K3Ni2O4 (Cmcm): theory against experiment

### Volume
| source | value | notes |
|---|---|---|
| DFT (PBE) | 16.66 Å³/atom | calculated |
| r²SCAN+U | 15.95 Å³/atom | calculated |
| r²SCAN+U+rVV10 | 15.63 Å³/atom | calculated |
| DFT (r2SCAN) | 15.87 Å³/atom | calculated |
| r²SCAN+rVV10 | 15.56 Å³/atom | calculated |
| PBE+U | 16.71 Å³/atom | calculated |
| lab | 16.02 Å³/atom | diffraction |